Calculated properties

crystal, symmetry, system, functional, remark, result
"AlN (cubic, dopant Mg, dopant density 10^19/cm³, growth temp. 1400 °C, anion share 0.7)", -, -, VASP (PBEsol), -, acceptor level 0.252 eV
yttrium oxybromide (YOBr), P4/nmm, -, an estimate of Ce³⁺'s light (PBEsol ΔSCF and a learned potential's force constants), -, estimated Stokes shift of Ce³⁺ 0.36 eV; estimated width of each of Ce³⁺'s two emission bands at 300 K 232 meV
AlAuKP, P3m1, -, r2SCAN, -, net magnetic moment 0.0 μB/atom
chalcopyrite CuBS2, -, -, r2SCAN+rVV10, -, net magnetic moment 0.0 μB/atom
"Al2O3: α-Al2O3 with 1 Al, 1 F and 2 N added, and 3 O removed, in charge state +2, structure c69c0f", -, -, our DFT code (PBEsol), -, energy from the start 0.09 eV
Cu2Ni2CsSe2, Cmmm, -, PBE, -, volume 20 Å³/atom
"GaAs with 50% GaP, doped with 10^17.45 cm⁻³ Zn, grown at 800 °C with anion share 0.45 and 10^−1 bar of hydrogen, annealed at 550 °C", -, -, VASP (PBEsol with hybrid band edges), "in holes, at the solubility limit", log10 of the doping limit per cm³ 19.46
AlCaSiH, P3m1, -, r2SCAN, -, formation energy -0.5 eV/atom
AlAuBa, P6_3/mmc, -, r2SCAN+rVV10, -, volume 29 Å³/atom
Mg2Ni5B2, R-3m, "(0001) surface, no spin", r2SCAN, -, surface energy 1.8 J/m2
MoLi4O5, P-1, -, r2SCAN, -, density 3.85 g/cm³; energy above competing phases 11 meV/atom; cohesive energy 4.90 eV/atom
RbAs4O6Br, P6/mmm, -, vdW-DF3-opt2, -, formation energy -1.4 eV/atom
InCsSiF6, F-43m, -, r2SCAN, -, calculated band gap 5.3 eV
"CuGaO2, doped with 10^20.5 cm⁻³ Mg, grown at 1100 °C with anion share 0.7 and copper share 1 and 10^−1 bar of hydrogen, annealed at 450 °C", -, -, our DFT code (r2SCAN), "hydrogen from H2 or its compound with the anion, whichever gives it the lower chemical potential", log10 of the holes per cm³ 20.23; acceptor level 0.452 eV
ordered Ba0.25Sr0.75Al2, Pmm2, -, r2SCAN, -, volume 26 Å³/atom
Al5CuLa3, P-62m, H interstitial defect (H_{i}), r2SCAN, -, binding energy of one added H atom 0.87 eV; volume that one added H atom takes up -0.8 Å³; change of the cell's net moment with one H atom added 1.48 μB